Crystal, Symmetry, Method, Volume [Å³ per atom], measured
tetragonal Bi2 O2 Se1, I4/mmm, PBEsol, 18.2, volume = 18.49 Å³/atom (diffraction)
YScIn2Al2N6, C2, PBE, 11.7, -
orthorhombic Mn2 P2 Pt1 Ru1, Pmn21, PET-OMat-S (machine-learned potential), 13.6, -
InGa3As4, Cm, LDA, 23.7, -
ZrO2, Pca21, SevenNet-0 (machine-learned potential), 11.8, volume = 11.28 Å³/atom (diffraction)
rhombohedral Al1 In1 Mg1 O4, R3m, SevenNet-l3i5 (machine-learned potential), 11.5, -
orthorhombic Al2 B2 N3 P1, Fmm2, PET-OMat-S (machine-learned potential), 9.9, -
monoclinic Cd2 Hg1 Se4 Zn1, Pc, PBE, 28.3, -
orthorhombic LiInSe2, -, r²SCAN, 26.4, -
rhombohedral Al1 In1 O6 Sc2, R3, LDA, 10.6, -
tetragonal Al4 As5 Ga1, I-4, SevenNet-l3i5+D3(BJ) (machine-learned potential), 22.9, -
tetragonal Ge1 N8 Si5, I-4, LDA, 9.6, -
orthorhombic Co1 Cu1 Ni1 Rh1, Pmm2, PBE, 12.2, -
tetragonal Ge1 Se2, I-42d, PET-OMAD-S (machine-learned potential), 26.6, -
monoclinic Hf1 Ni1 Si4, C2/m, PET-OMat-S (machine-learned potential), 15.7, -
cubic Ag1 Br6 In1 Rb2, Fm-3m, PBE, 34.6, -
PdP2, C2/c, LDA, 16.1, -
tetragonal La1 N1 O4, I41/amd, MACE-MPA-0 (machine-learned potential), 12.7, -
triclinic Cd2 Hg3 Te6 Zn1, P1, MACE-MPA-0 (machine-learned potential), 35.6, -
monoclinic As1 S1 Se2 Tl3, Cm, MACE-MPA-0 (machine-learned potential), 31.2, -
tetragonal WO3, P4/nmm, PBEsol, 14.0, volume = 13.83 Å³/atom (diffraction)
cubic Au1 Pt3, Pm-3m, EAM (force field), 16.1, -
SnGeSi2O8, Pm, MACE-MPA-0+D3(BJ) (machine-learned potential), 9.4, -
In4As3Sb, I-42m, PBE+D3(BJ), 30.4, -